HSE06+D3(BJ) gives C10H6O6 in C2/c (at 3 GPa) a mean electron mass of 2.32 electron masses.
AM05 predicts that rock-salt CdTe in Fm-3m (+1.5% biaxial strain in the (110) plane) has a volume of 27.7 Å³ per atom. When unstrained CdTe (F-43m) is measured, the volume is 34.01 Å³/atom (diffraction).
PBEsol+DMFT gives Mn4PAs3 in Pm a largest lasting moment of a d shell in the paramagnet of 1.462 μB, a largest instantaneous moment of a d shell of 2.331 μB and a mass enhancement of the quasiparticles of 2.984.
GGA-PBEsol gives MgCd4S3Se2 in R3m a hole mass (harmonic mean over directions) of 0.290 m_e.